Calculated properties

- orthorhombic Sn2WMoS8 (space group Pmm2), uniaxially strained by -3% along [100]: PBE+D3(BJ) distance from Mo to its farthest first-shell neighbor 2.417 Å, average transverse strain 1.358 %
- trigonal ordered Ga0.5Al0.5As (space group P3m1), P = 1 GPa: PBE hole eff. mass (directional harmonic avg.) 0.156 mₑ
- orthorhombic Hf2NSe (space group Pmm2): vdW-DF2 near-Fermi-level density of states (DOS, window half-width ≈ 0.2 eV) 0.474 states/eV per atom, average Fermi velocity 3.246 10⁵ m/s
- orthorhombic Pt2Pd4GeSi2 (space group Amm2), uniaxially strained by +0.8% along [001]: PBE distance from Pt to its farthest first-shell neighbor 3.202 Å, average transverse strain -0.300 %
- tetragonal CaSrHf2O6 (space group P4/mmm): PBEsol (remark: doubtful) hole eff. mass (directional harmonic avg.) 1.227 mₑ
- orthorhombic HfSi2O6 (space group C222): PBE CBM effective mass 0.57 mₑ
- tetragonal CaSrZr2O6 (space group P4/mmm): rigid-ion Morse (force field) average volume per atom 14.2 Å^3/atom
- rhombohedral Ni4AgCuSn2 (space group R-3m), (10-10) plane strained biaxially by -1.5%: PBE near-Fermi-level density of states (DOS, window half-width ≈ 0.2 eV) 0.579 states/eV per atom, total energy per atom referenced to zero strain 2.607 meV per atom, average in-plane stress (tensile positive) -1.879 GPa
- monoclinic TiSnZrSe6 (space group Cm): PBE+D3(BJ) average Zr-site bond length (6 nearest neighbors) 2.683 Å
- orthorhombic GeSiCSn (space group Pmm2), P = 20 GPa: PBEsol average volume per atom 15.2 Å^3/atom
- delta-HfN: WC heat of formation -1.93 eV/atom; vs expt.: formation enthalpy = -373.6 kJ/mol (298.15 K)
- orthorhombic KCr3Si2O9 (space group Cmcm): PBE+U average volume per atom 12.8 Å^3/atom
- monoclinic Ga5AlAs6 (space group Cm): revPBE heat of formation -0.39 eV/atom
- tetragonal Ga4P2AsSb (space group I-4), +1.6% biaxial (110) strain at constant perpendicular cell length: HSE06@PBE calculated band gap E_g 1.23 eV
- rhombohedral RbBe2BO3F2 (space group R32), (0001) plane strained biaxially by -2.4%: PBEsol unit-cell parameter a 4.341 Å, lattice parameter c 20.40 Å, ρ 2.996 g/cm3, nearest-neighbor distance averaged over all atoms 1.602 Å, shortest F nearest-neighbour distance 1.540 Å, distance from F to its farthest first-shell neighbor 1.540 Å; vs expt.: unstrained RbBe2BO3F2 (R32): a = 4.439, c = 19.82 Å (293 K, diffraction)
- CuSn3O4, isolated sheet, uniaxial strain ε_yy = +1.5%, y in-plane and ⊥ shortest lattice vector: PBEsol (remark: doubtful) work function φ 4.88 eV
- tetragonal GeC3 (space group P-4m2): PET-OMAD-S (machine-learned potential) elastic stiffness constant C44 246.5 GPa, Poisson's ratio (Voigt–Reuss–Hill average) 0.170, theoretical Vickers hardness (H_v, empirical model) 33.62 GPa, aggregate compressional wave velocity V_P 10.29 km s⁻¹, polycrystalline shear wave velocity 6.486 km s⁻¹, Debye temperature (elastic) 1040 K
- monoclinic Cd2ZnTe3 (space group Cm): BLYP+D3 (remark: without LO-TO splitting) maximum zone-center phonon frequency (no LO-TO splitting) 171 cm⁻¹
- monoclinic ordered Si0.5Ge0.5 (space group Cm): PBEsol unit-cell parameter a 12.99 Å, lattice parameter b 3.919 Å, lattice parameter c 5.542 Å, ρ 3.930 g/cm3, nearest-neighbor distance averaged over all atoms 2.377 Å, lattice parameter β (conventional cell) 115.2 deg
- zinc-blende GaP (space group F-43m): PBE average volume per atom 20.9 Å^3/atom; vs expt.: volume = 20.24 Å³/atom (diffraction)
- orthorhombic GaInPSb (space group Pmm2), (001) plane strained biaxially by -2%: PBE distance from Ga to its farthest first-shell neighbor 2.640 Å, strain along the (001) plane normal 1.819 %
- WPbSi2O8 (space group Pm): HSE06 calculated smallest valence-to-conduction band gap at the same k-point 2.017 eV
- tetragonal LaInGa2S6 (space group P4/mmm): SevenNet-l3i5 (machine-learned potential) (remark: doubtful: it relaxed to a cell whose proportions differ from the given one's by over 8%) lowest optical phonon frequency at Γ (imaginary shown as negative) -101.5 cm⁻¹
- orthorhombic GeO2 (space group Pccn): r2SCAN ρ 3.606 g/cm3, nearest-neighbor distance averaged over all atoms 1.727 Å, unit-cell parameter a 4.972 Å, lattice parameter b 8.772 Å, lattice parameter c 8.838 Å, average Ge-site bond length (4 nearest neighbors) 1.734 Å; vs expt.: GeO2 (phase not stated): density = 4.228 g/cm³ (given as specific gravity)